Computed values

With LDA, we obtain for Mo4SSeTe6 (space group P3m1) (-1.6% biaxial strain parallel to (0001)) an atomic volume of 21.6 Å^3/atom.
With PBEsol, we obtain for orthorhombic NaLiCu$_2$Se$_2$ (space group No. 71) (+2% biaxial strain in the (001) plane, other dimensions held) an avg. NN distance r$_{NN}$ of 2.412 Å, a shortest Cu–neighbor distance in the first coordination shell of 2.247 Å and a longest Cu–X distance (X = first-shell neighbor) of 2.264 Å.
With PBEsol, we obtain for In7P6As (space group R3m) a theoretical direct gap E$_g$,dir of 0.275 eV.
Calculations on orthorhombic CuZnS$_2$ (space group No. 26) with PBE yield a longest S–X distance (X = first-shell neighbor) of 2.350 Å.
With SevenNet-0 (machine-learned potential), we obtain for rhombohedral InScGaAlSe$_6$ (space group No. 146) a lowest q = 0 optical phonon frequency ν$_{opt}$ (minus sign if imaginary) of 48.18 cm^-1.
Calculations on SrPbZrTiO6 (space group P4mm) (+1.5% uniaxial strain along [001]) with PBEsol yield a cell parameter a of 3.972 Å, a c of 8.415 Å, a ρ of 6.629 g cm⁻³, an avg. NN distance r$_{NN}$ of 2.078 Å, a shortest Ti–neighbor distance in the first coordination shell of 1.779 Å and a longest Ti–X distance (X = first-shell neighbor) of 2.181 Å.
Calculations on Hf3NbO8 (space group P2/m) with MACE-MPA-0 (machine-learned potential) yield a bulk modulus B of 210 GPa.
Calculations on monoclinic Y$_2$TaNbO$_8$ (space group No. 5) with r2SCAN yield a cell parameter a of 7.030 Å, a lattice parameter b of 10.98 Å, a c of 5.076 Å, a ρ of 6.523 g cm⁻³, an avg. NN distance r$_{NN}$ of 1.959 Å and an interaxial angle β in the conventional cell of 131.1 deg.
With PBEsol, we obtain for rhombohedral Li$_2$VBiO$_6$ (space group No. 146) (+2% biaxial strain in the (0001) plane) a strain component in the direction normal to (0001) of -0.588 %.
Calculations on monoclinic ordered CdS$_{0.75}$Se$_{0.25}$ (space group No. 8) (-3% biaxial strain in the (001) plane) with PBE yield a mean biaxial stress (tension positive) of -2.095 GPa.
Calculations on cubic NaSb$_2$ (space group No. 227) with PBEsol yield a bulk modulus B of 42 GPa.
Calculations on α-LiH2N (space group I-4) with PBEsol yield a hole effective mass (harmonic mean over directions) of 3.800 m_0.
With PBEsol, we obtain for monoclinic IrRuNi$_2$Si$_4$ (space group No. 6) a mean distance between the ruthenium site and the 10 closest atoms of 2.591 Å.
Calculations on Pd4HfSi (space group Pmmn) with PBE yield a theoretical band gap E$_g$ of 0.00 eV.
Calculations on TiMo3N4 (space group P2/m) (+0.8% biaxial strain in the (001) plane) with PBEsol yield an atomic volume of 9.8 Å^3/atom.
Calculations on orthorhombic ordered Ge$_{0.875}$Si$_{0.125}$ (space group No. 35) (+2% biaxial strain in the (001) plane) with Tersoff (force field) yield an atomic volume of 23.0 Å^3/atom.
With GW (G0W0 from PBE), we obtain for hexagonal boron nitride (space group No. 194) (started as NiAs type) a theoretical direct gap E$_g$,dir of 5.796 eV. In experiments on BN (hexagonal (h-BN), P63/mmc), the smallest direct gap is 6.4 eV (film, 300 K, photocurrent spectroscopy).
Calculations on TlFeHfF7 (space group Cmcm) with PBE+U yield an atomic volume of 15.4 Å^3/atom.
With HSE06@PBE, we obtain for cubic Li$_2$AgSbBr$_6$ (space group No. 225) a theoretical direct gap E$_g$,dir of 2.713 eV.
Calculations on orthorhombic NbMnIrNi (space group No. 25) (+1% uniaxial strain along [100]) with PBEsol yield a DOS within ~0.4 eV of E$_F$ of 0.955 states/eV per atom, a maximum local spin moment of 2.729 Bohr magnetons, a strain energy of 0.950 meV atom⁻¹ and a σ (uniaxial, tension positive) of 2.506 GPa.
With PBEsol, we obtain for monoclinic IrCoSi$_2$ (space group No. 4) (+2.4% uniaxial strain along [001]) a longest Ir–X distance (X = first-shell neighbor) of 2.874 Å and an average Poisson strain of -0.830 %.
With PBE, we obtain for rhombohedral CoCu$_5$Sn$_6$ (space group No. 148) (+3% biaxial strain in the (0001) plane) an atomic volume of 19.6 Å^3/atom.
Calculations on Ba3SnTa2O9 (space group P63/mmc) with AM05 (remark: doubtful) yield a CBM effective mass of 1.12 m_0.
Calculations on cuprite (cuprous oxide) with LDA yield a theoretical direct gap E$_g$,dir of 0.584 eV. Experiment gives Cu2O (Pn-3m) a band gap of 2.17 eV (cuprite).
Calculations on L12 PtCu$_3$ with PW91 yield a VRH Poisson's ratio of 0.359, a polycrystalline longitudinal sound velocity of 4.293 km/s, a polycrystalline transverse sound velocity of 2.012 km/s and a Θ$_D$ (elastic) of 287.2 K.
With PET-MAD-S 1.6+D3(BJ) (machine-learned potential), we obtain for Al3PAs2 (space group P3m1) a formation energy from the elements of -0.63 eV atom⁻¹.
Calculations on rhombohedral K$_2$ReCl$_3$Br$_3$ (space group No. 160) (+4.5% shear strain between [0001] and [1-100]) with PBE yield an avg. NN distance r$_{NN}$ of 2.689 Å, a shortest Re–neighbor distance in the first coordination shell of 2.369 Å and a longest Re–X distance (X = first-shell neighbor) of 2.538 Å.
Calculations on orthorhombic ordered ZrSi$_{0.5}$Ge$_{0.5}$ (space group No. 47) with r2SCAN yield a ρ of 6.236 g cm⁻³, an avg. NN distance r$_{NN}$ of 2.738 Å, a cell parameter a of 3.793 Å, a lattice parameter b of 3.950 Å, a c of 5.031 Å and a mean distance between the zirconium site and the 12 closest atoms of 3.029 Å.
Calculations on orthorhombic Si$_2$GeO$_6$ (space group No. 21) (-2% biaxial strain in the (001) plane) with r2SCAN yield a cell parameter a of 5.017 Å, a lattice parameter b of 8.844 Å, a c of 5.795 Å, a ρ of 2.904 g cm⁻³, an avg. NN distance r$_{NN}$ of 1.618 Å and a shortest Ge–neighbor distance in the first coordination shell of 1.723 Å.
With LDA, we obtain for Sc2YN3 (space group Immm) a Voigt–Reuss–Hill shear modulus of 152.6 GPa, an E$_{Hill}$ of 366.6 GPa, a VRH Poisson's ratio of 0.201, a polycrystalline longitudinal sound velocity of 8.927 km/s, a polycrystalline transverse sound velocity of 5.459 km/s and a Θ$_D$ (elastic) of 785.2 K.
Calculations on trigonal Al$_4$Te$_2$SeS (space group No. 156) (-1.5% biaxial strain in the (0001) plane) with PBE+D3 yield an atomic volume of 26.8 Å^3/atom.
Calculations on rhombohedral Ge$_5$Si$_9$ (space group No. 160) (-0.75% uniaxial strain along [0001]) with LDA yield a CBM effective mass of 0.26 m_0.